Q: What does r²SCAN give for Zr6CoCu (I4/mmm)?
A: The shear modulus G is 49.7 GPa, the E-modulus is 129 GPa, the Poisson coefficient is 0.30, the crystal density is 6.95 g cm⁻³, the B is 106 GPa and the A_U is 0.39.

Q: What does r²SCAN give for Co4ZnGa11 (P2/m)?
A: The shear modulus G is 67.0 GPa, the E-modulus is 168 GPa, the Poisson coefficient is 0.25, the crystal density is 7.28 g cm⁻³, the B is 113 GPa and the A_U is 0.43.

Q: What does r²SCAN+rVV10 give for C7H15NO3 (P2_1)?
A: The shear modulus G is 6.1 GPa, the E-modulus is 16.2 GPa, the Poisson coefficient is 0.33, the crystal density is 1.37 g cm⁻³, the B is 15.0 GPa and the A_U is 3.2.

Q: What does r²SCAN give for BaNdCuO2(BO3) (P4bm)?
A: The shear modulus G is 63.6 GPa, the E-modulus is 162 GPa, the Poisson coefficient is 0.27, the crystal density is 6.34 g cm⁻³, the B is 114 GPa and the A_U is 0.48.

Task: estimate the r²SCAN result for CdSnGeAsP (P1).
Answer: shear modulus G 30.7 GPa, E-modulus 78.4 GPa, Poisson coefficient 0.28, crystal density 5.63 g cm⁻³, B 58.0 GPa and A_U 0.34

Q: What does r²SCAN give for YHfFe4 (F-43m)?
A: The shear modulus G is 71.9 GPa, the E-modulus is 181 GPa, the Poisson coefficient is 0.26, the crystal density is 8.77 g cm⁻³, the B is 124 GPa and the A_U is 0.10.

Task: estimate the r²SCAN result for PbCdO3 (Pnma).
Answer: shear modulus G 51.9 GPa, E-modulus 139 GPa, Poisson coefficient 0.34, crystal density 9.13 g cm⁻³, B 145 GPa and A_U 0.09

Task: estimate the r²SCAN result for SrCuGa3 (Cmcm).
Answer: shear modulus G 37.2 GPa, E-modulus 93.9 GPa, Poisson coefficient 0.26, crystal density 6.10 g cm⁻³, B 65.6 GPa and A_U 0.52

Task: estimate the r²SCAN result for Ag2Te (P212121).
Answer: shear modulus G 16.8 GPa, E-modulus 45.4 GPa, Poisson coefficient 0.35, crystal density 8.22 g cm⁻³, B 49.4 GPa and A_U 0.29
When Ag2Te (hessite, monoclinic, P21/c) is measured, the density is 8.4 g/cm³ (specific gravity of mineral). When Ag2Te (monoclinic beta-Ag2Te, P21/c) is measured, the bulk modulus is 66.48 GPa (powder, 300 K, high-pressure XRD).

Task: estimate the r²SCAN+rVV10 result for AgIn2PSe2 (I-4m2).
Answer: shear modulus G 17.0 GPa, E-modulus 46.5 GPa, Poisson coefficient 0.37, crystal density 5.42 g cm⁻³, B 58.8 GPa and A_U 0.69

Task: estimate the r²SCAN result for Ag6CrSiO8 (I4_1/amd).
Answer: shear modulus G 24.0 GPa, E-modulus 65.7 GPa, Poisson coefficient 0.37, crystal density 6.45 g cm⁻³, B 81.4 GPa and A_U 0.28

Q: What does r²SCAN give for Sc3Pt3Al8 (C2/m)?
A: The shear modulus G is 51.6 GPa, the E-modulus is 136 GPa, the Poisson coefficient is 0.31, the crystal density is 6.58 g cm⁻³, the B is 117 GPa and the A_U is 1.2.